Simulation summary

ordered Hf$_{0.5}$Zr$_{0.5}$O$_2$ in I4$_1$/a | HSE06+BSE | refractive index at 589 nm with excitons 2.268
CaSnO3 in R-3 | HSE06+BSE | refractive index at 589 nm with excitons 2.010
CuAu-ordered Ga$_{0.5}$Al$_{0.5}$N, at 3 GPa | HSE06+BSE | refractive index at 589 nm with excitons 2.331
ordered Mg$_{0.5}$Zn$_{0.5}$S in P3m1, +2% uniaxial strain along [1-100] | HSE06+BSE | refractive index at 589 nm with excitons 2.401
CdSiN$_2$ in I$\bar{4}$2d, at 20 GPa | HSE06+BSE | refractive index at 589 nm with excitons 2.301
ordered Na$_{0.5}$Li$_{1.5}$Te in P$\bar{4}$m2 | HSE06+BSE | refractive index at 589 nm with excitons 2.611
Li2S in Pnma, -1.5% biaxial strain in the (100) plane | HSE06+BSE | refractive index at 589 nm with excitons 2.391
ordered Mg$_{0.25}$Zn$_{0.75}$O in P$\bar{4}$3m, at 2 GPa | HSE06+BSE | refractive index at 589 nm with excitons 2.129
ZnBaBO$_3$F in P$\bar{6}$, +1% biaxial strain in the (11-20) plane | HSE06+BSE | refractive index at 589 nm with excitons 1.801
Na2PbI4 in Cmmm | HSE06+BSE | refractive index at 589 nm with excitons 2.458
Ca$_2$Cs$_2$Br$_5$Cl in Amm2 | G0W0+BSE | refractive index at 589 nm with excitons 1.740
tetragonal ZrO$_2$, +1% uniaxial strain along [100] | HSE06+BSE | refractive index at 589 nm with excitons 2.339; vs experiment: ZrO2 (tetragonal, P42/nmc): refractive index 2.05 (film, visible region, approximate)
w-BN in P6$_3$mc, -4.5% uniaxial strain along [11-20] | G0W0+BSE | refractive index at 589 nm with excitons 2.187; vs experiment: unstrained BN (F-43m): refractive index 2.1 (300 K, infrared)
CaSnSi2O7 in C2 | HSE06+BSE | refractive index at 589 nm with excitons 1.826
ilmenite-type ZnSiO3 in R-3, -0.75% uniaxial strain along [1-100] | HSE06+BSE | refractive index at 589 nm with excitons 1.926; vs experiment: unstrained ZnSiO3 (amorphous): refractive index 1.65 (at 589 nm)
rhombohedral perovskite GaLaO$_3$, +3.6% uniaxial strain along [1-100], other dimensions held | HSE06+BSE | refractive index at 589 nm with excitons 2.203
calcium strontium bromide (Ca$_2$SrBr$_6$) in P$\bar{6}$2m | HSE06+BSE | refractive index at 589 nm with excitons 2.108
strontium telluride (SrTe) in P6$_3$/mmc, +1.2% uniaxial strain along [11-20] | G0W0+BSE | refractive index at 589 nm with excitons 2.550; vs experiment: unstrained SrTe (Fm-3m): refractive index 2.408 (at 589 nm)
calcium hafnium oxide (CaHfO$_3$) in C2/m | HSE06+BSE | refractive index at 589 nm with excitons 2.027
Sr3CaSiGeO8 in C2 | HSE06+BSE | refractive index at 589 nm with excitons 1.835
ordered Mg$_{0.5}$Zn$_{0.5}$Se in P$\bar{4}$m2 | HSE06+BSE | refractive index at 589 nm with excitons 2.735
GaBN$_2$ in P$\bar{4}$m2 | HSE06+BSE | refractive index at 589 nm with excitons 2.339
lithium strontium selenide (Li$_2$SrSe$_2$) in P$\bar{3}$m1 | G0W0+BSE | refractive index at 589 nm with excitons 2.248
cesium thallium iodide (CsTl$_2$I$_3$) in P$\bar{3}$m1, on the lattice of CsK2I3 | HSE06+BSE | refractive index at 589 nm with excitons 2.438
AlB$_2$N$_3$ in Imm2, -1% uniaxial strain along [010] | HSE06+BSE | refractive index at 589 nm with excitons 2.161
barium zirconium tin oxide (Ba$_2$ZrSnO$_6$) in Fm$\bar{3}$m | HSE06+BSE | refractive index at 589 nm with excitons 2.157
MgB2GeN4 in I-42m, at 4 GPa | HSE06+BSE | refractive index at 589 nm with excitons 2.306
Ruddlesden-Popper Ba2SnO4 in I4/mmm, +1.6% biaxial strain in the (001) plane, other dimensions held | HSE06+BSE | refractive index at 589 nm with excitons 2.149
SrHOI in P6$_3$mc, at 6 GPa | HSE06+BSE | refractive index at 589 nm with excitons 2.069
hafnium tin oxide (HfSnO$_4$) in Cmmm, -4.5% biaxial strain in the (001) plane | HSE06+BSE | refractive index at 589 nm with excitons 2.068
Sn3HfO8 in Immm | HSE06+BSE | refractive index at 589 nm with excitons 2.035
alpha-Ga$_2$O$_3$ in R$\bar{3}$c, +1% biaxial strain in the (10-10) plane | HSE06+BSE | refractive index at 589 nm with excitons 2.050; vs experiment: Ga2O3 (R-3c): refractive index 2.01 (film, 269 nm, at 633 nm, spectroscopic ellipsometry)